Computed values

## rhombohedral Co₅Mo₃ in R32, at the lattice parameters of W₅Mo₃
AM05 results
total magnetic moment per atom: 0.45 μB per atom

## monoclinic Nb₆C₅N in C2/m
DFT-LDA results
electronic DOS in a window of about ±0.4 eV centered on the Fermi energy: 0.353 states/eV per atom

## trigonal GaAl₂Sb₃ in P3m1
DFT (PBE) results
remark: without LO-TO splitting
top zone-centre optical mode: 316 cm-1

## tetragonal Sr₂MnFeO₆ in P4/mmm
SevenNet-l3i5 (machine-learned potential) results
cell volume per atom: 11.9 Å^3/atom

## rhombohedral Sc₂LuAlO₆ in R3
DFT (PBE) results
formation enthalpy: -3.37 eV/atom

## monoclinic BaBiO3 in C2/m
r2SCAN meta-GGA results
cell volume per atom: 16.6 Å^3/atom
lab value: volume = 16.51 Å³/atom (diffraction)

## Al8Se5S3 in P3m1, on the lattice of Ga8Se5S3
PBE+D3 results
reciprocal of the direction-averaged inverse hole effective mass: 0.472 mₑ

## alarsite (AlAsO₄)
PBE+D3(BJ) results
formation enthalpy: -1.85 eV/atom
lab value: formation enthalpy = -1431.1 kJ/mol (298.15 K)

## trigonal MgPb₂S₂Se in P3m1
DFT (PBEsol) results
lowest zone-centre optic mode frequency (negative when imaginary): -27.05 cm-1
mean electronic dielectric constant ε_∞: 7.281
long-wavelength refractive index n_∞ averaged over polarisation directions: 2.698

## D022 TaAl₃, ε_[110] = -1%, uniaxial
DFT-LDA results
electronic DOS in a window of about ±0.2 eV centered on the Fermi energy: 0.145 states/eV per atom
strain energy: 1.555 meV/atom
uniaxial stress σ (positive in tension): -3.421 GPa

## trigonal ordered Mg₀.₅Hg₀.₅O in P3m1
MACE-MPA-0 (machine-learned potential) results
compression modulus: 84 GPa

## Ru4Ge3Sn in R3
DFT (PBEsol) results
cell length a: 6.875 Å
lattice constant c: 8.684 Å
crystallographic density D_x: 10.38 g/cm³
average nearest-neighbor distance: 2.493 Å
shortest Ge–X distance (X in the first shell): 2.477 Å
d_max from Ge to its first coordination shell: 3.113 Å